r²SCAN gives Cu2SiSe3 [P31] an electronic permittivity of 10.17.
HSE gives Y₆Pt₂C [P2₁/c, #14] a formation energy of -0.78 eV per atom.
r²SCAN gives YAsP₄ [P2₁/m, #11] a magnetic moment of 0.00 μB per atom.
r²SCAN predicts that the (101) surface plane of oP10-iron tetraboride has a work function of 4.82 eV.
r2SCANh gives KInBr4 [Pnna] a calculated least direct gap of 4.17 eV, a calculated band gap with spin-orbit coupling of 4.06 eV, a density of 3.60 g/cm³ and an energy above competing phases of -18 meV/atom.
HSE predicts that GaSiO3 [P-31m] (temperature: 300) has a lattice thermal conductivity in its best direction at 300 K by the Boltzmann equation in HSE06 of 50.75 W/(m K), a mean lattice thermal conductivity with one isotope of each element at 300 K by the Boltzmann equation in HSE06 of 44.69 W/(m K), a share of the heat-carrying phonons' scattering that is by four-phonon collisions at 300 K by the Boltzmann equation in HSE06 of 2.5 %, a free path beyond which half of the heat is carried at 300 K by the Boltzmann equation in HSE06 of 309.8 nm, a lattice thermal conductivity along a at 300 K by the Boltzmann equation in HSE06 of 50.75 W/(m K) and a lattice thermal conductivity along b at 300 K by the Boltzmann equation in HSE06 of 50.75 W/(m K).
G0W0 from r2SCAN predicts that Pd₄Au₃Ga [I4/mmm, #139] has a lifetime of electrons at 2 eV by G0W0 of 11.8 fs, an inelastic mean free path of electrons at 2 eV by G0W0 of 12.9 nm, an inelastic mean free path of electrons at 5 eV by G0W0 of 2.53 nm, a lifetime of holes at 2 eV by G0W0 of 6.5 fs and an inelastic mean free path of holes at 2 eV by G0W0 of 1.3 nm.
r²SCAN predicts that the (110) surface plane of OsGe [P2₁3, #198] has a work function of 5.14 eV.
phonons alone in r2SCAN, at 300 K gives Y₃Zr₅O₃N₄ [R3m, #160] a mean free path of electrons at 300 K in r2SCAN of 3.0 nm.
r²SCAN gives boron carbide (B₄C) [Cm, #8] a density of 2.54 g/cm³, an energy above competing phases of -42 meV/atom and a cohesive energy of 6.60 eV/atom. Measurements on B4C (boron carbide type, R-3m) find a density of 2.52 g/cm³. Measurements on B4C (rhombohedral, R-3m) find a cohesive energy of 6.36 eV per atom (atomization energy from thermochemical data at 298 K).
HSE06 with spin-orbit coupling where it matters, at 300 K gives Ca₃CdO₄ [Cmmm, #65] a density-of-states mass of the holes in HSE06 of 5.15 mₑ.
r2SCAN+rVV10, with independent particles gives Cu₂TiTe₃ [C2/m, #12] a film's extinction coefficient k at 248 nm of 1.66 and a film's refractive index n at 248 nm of 2.52.
a photodiode's simulation (drift-diffusion, with HSE06's gap and AMSET on r2SCAN's bands) gives Sr(OH)2 [Pnma] a bandwidth-efficiency product of 0.00 GHz and a quantum efficiency at 670 nm of 0.00 %.
r²SCAN gives CeGa2 [P6/mmm] a calculated band gap of 0.00 eV. In the lab, CeGa2 (P6/mmm) shows a band gap of 0 eV (AlB2 type, a metal, no gap).
r²SCAN predicts that K₂CuNbSe₄ [Fddd, #70] has a density of 3.87 g/cm³, an energy above competing phases of -4 meV/atom and a cohesive energy of 3.88 eV/atom.
HSE06, on the structure from r2SCAN0, of the electrons alone, at long wavelengths predicts that YCuW2O8 [P2/c] has a refractive index in HSE06 of 2.152 and a birefringence in HSE06 of 0.215.
GGA-PBEsol gives ZnAl5O8 [F-43m] a bulk modulus of 192 GPa.
r2SCAN, for the best-conducting or the mean polarisation gives SrCu₉Ge₄ [I4/mcm, #140] (remark: above a zero of ε1 at 0.46 eV that is too damped to count) an energy of the lowest plasmon for the best-conducting or the mean polarisation of 15.55 eV.
r²SCAN predicts that Mg₅SeS₄ [I4/mmm, #139] has a density of 3.00 g/cm³, an energy above competing phases of 13 meV/atom and a cohesive energy of 3.91 eV/atom.
r²SCAN gives Co₃Ga₇ [Im-3m, #229] a volume of 14.7 Å³ per atom.
r²SCAN predicts that Au₂Al₃ [P-3m1, #164] has a volume of 17.6 Å³ per atom.
r²SCAN predicts that Zr₅N₄ [I4/m, #87] has a logarithmic mean energy of the phonons that couple in r2SCAN of 27.0 meV, a London penetration depth without defects of 64 nm, a coherence length without defects in r2SCAN of 25 nm, a spread of the superconducting gap over the Fermi surface in r2SCAN of 60 % and a product of λ and the phonons' mean square energy in r2SCAN of 1115 meV².
r2SCAN+U gives alpha-NaMnO2 [C2/m] a largest atomic moment of 3.32 μB, a magnetisation of 0.00 T and a lead of parallel spins over the best other order of -48 meV per magnetic atom. Experimentally, it has an ordered moment of 2.92 μB (for Mn, neutron powder diffraction).
HSE06 with spin-orbit coupling where it matters, at 300 K gives MgGa₂SiN₄ [I-42m, #121] a density-of-states mass of the electrons in HSE06 of 0.30 mₑ.